Calculated properties

Compound & Symmetry & System & measured & Functional & Result \\
\hline
UNpSe5 & P42mc & - & - & r2SCAN+rVV10 & maximum local magnetic moment 3.60 μB; magnetization 0.41 T; magnitude of the spin polarization at the Fermi level 71 %; energy gain of the FM state over the most stable alternative spin configuration 5 meV per magnetic atom \\
LiMnCl3 & P1 & - & - & r2SCAN & magnetic moment 0.0 Bohr magnetons per atom \\
CsTaS3 & Pna2_1, no. 33 & - & - & r2SCAN+rVV10 & V/N 28 Å3/atom \\
Hf2GeO6 & P-1, no. 2 & - & - & r2SCAN & rigidity modulus 81.1 GPa; tensile modulus 209 GPa \\
FeNbI6 & C2 & - & - & r2SCAN+U & density 5.47 g/cm3; formation energy with respect to competing phases 105 meV/atom; Fermi-level density of states 0.26 per eV per atom \\
Sr5Cr3Os3O17 & Cm, no. 8 & - & - & r2SCAN & density 6.81 g/cm3; formation energy with respect to competing phases 125 meV/atom; crystal binding energy relative to isolated atoms 5.51 eV atom⁻¹; Fermi-level density of states 0.15 per eV per atom \\
SrZnAs2 & Pnma, no. 62 & - & - & r2SCAN & V/N 23 Å3/atom \\
NaBa2InS4 & Ama2, no. 40 & - & - & r2SCAN+rVV10 & magnetic moment 0.0 Bohr magnetons per atom \\
Fe2Ir2Al & I4/mmm, no. 139 & transition: Curie & - & PBE linear response & linear-response Curie–Weiss temperature ΘCW 1057 K; spin-wave bandwidth (linear response) 230 meV \\
ZrCl3 (zirconium(III) chloride) & P2_1/m, no. 11 & - & ZrCl3 (phase not stated): density = 3.05 g/cm³ & r2SCAN+D4 & density 3.30 g/cm3; formation energy with respect to competing phases 40 meV/atom \\
Cs2TlVF6 & Fm-3m & - & - & HSE06 & calculated direct band gap 3.71 eV \\
Sr2Cu2MnO2Se2 & I4/mmm & - & - & r2SCAN & V/N 17 Å3/atom \\
ScTi2CuB5 & Cmcm, no. 63 & no spin & - & r2SCAN & density 4.88 g/cm3; crystal binding energy relative to isolated atoms 6.27 eV atom⁻¹; Fermi-level density of states 0.156 per eV per atom \\
LiBiBr6 & P312, no. 149 & - & - & HSEsol & calculated energy band gap 1.2 eV \\
NaScGe2O6 & C2/c & - & bulk modulus = 79 GPa (single crystal, single-crystal X-ray diffraction in a diamond-anvil cell) & r2SCAN & bulk modulus K 82 GPa \\
Na3AuSe2 & R-3c & - & - & HSEsol & V/N 25 Å3/atom \\